Calculated properties

## YbAl₂ (Fd3̄m, #227), neutral vacancy on the Al sublattice, supercell of 24 atoms, under ytterbium-rich conditions
HSE06 hybrid DFT results
remark: doubtful: it includes the strain energy of another functional's geometry
E_f: 1.01 eV

## LaCoSb2 (P4/nmm), (100) surface, 8.7 Å film
HISS results
remark: doubtful
E_vac − E_F: 3.55 eV

## AgAu₃Sn₄Sb₄ (P4̄3m, #215)
AM05 results
mean atomic volume: 25.4 Å3/atom

## Al₂CS (110) (I4̄2d, #122), thickness t = 5.3 Å
HSE06 hybrid DFT results
calculated E_g: 1.73 eV

## MoIr₈, (100) surface slab, roughly 8 Å in thickness, a {110} face of the cubic parent, outermost iridium substituted with palladium
r2SCAN meta-GGA results
E_vac − E_F: 4.58 eV

## MgSc3Zn, (010) film, about 10 Å thick ({001} on the underlying tetragonal axes), with Y for the outermost Sc
HSE06 hybrid DFT results
E_vac − E_F: 3.27 eV

## La₃PSe₂ (001) (Immm, #71), thickness t = 19.2 Å
HSEsol results
calculated E_g: 0.00 eV

## Fe3Pt (Pm-3n), neutral Fe-on-Pt antisite, 32-atom cell, Fe-rich
GGA-PBEsol results
E_f: 0.25 eV

## W₇Ni₆ (101̄1) (R3̄m, #166), thickness t = 12.2 Å
r²SCAN+rVV10 results
surface energy per unit area: 3.59 J m⁻²

## Nb₂V₃Al (R3̄m, #166), neutral Nb-on-Al antisite, 24 atoms per supercell
r2SCAN meta-GGA results
avg. 1NN radial relaxation around the defect (+ outward, − inward): 0.020 Å
largest atomic shift in the host crystal: 0.032 Å

## Co₂Pt₃Ni (P4/mmm, #123)
r2SCAN meta-GGA results
lattice parameter a: 2.683 Å
unit-cell edge length c: 22.10 Å

## USb₂ (P4/nmm, #129)
r2SCAN meta-GGA results
electronic density of states near the Fermi level (within about 0.4 eV): 0.900 states/eV per atom
highest spin magnetic moment among all atomic sites: 2.012 Bohr magnetons
experiment: ordered moment = 1.88 μB (for U)

## Y₂IrNi₃As₄ (P4̄m2, #115), substitutional Si on the As site (site 1 of 3), 1 out of 16
SCAN+rVV10 results
electronic density of states near the Fermi level (within about 0.4 eV): 0.469 states/eV per atom

## Hf₅TiN₆ (R32, #155), substitutional Pb on the Hf site (site 1 of 2), 1 out of 20
r²SCAN+rVV10 results
substitution energy E_sub: 7.29 eV

## BaTeI (010) (Immm, #71), thickness t = 6.5 Å
HSE12 results
calculated lowest direct band-gap energy E_dir: 3.082 eV

## ZnV₂O₆ (Amm2, #38), neutral vacancy on the O sublattice (2-fold site), 36 atoms per supercell
r²SCAN+D3(BJ)-ATM results
remark: doubtful: the cell isn't fully relaxed
cell spin magnetic moment: 2 Bohr magnetons
highest spin magnetic moment among all atomic sites: 0.736 Bohr magnetons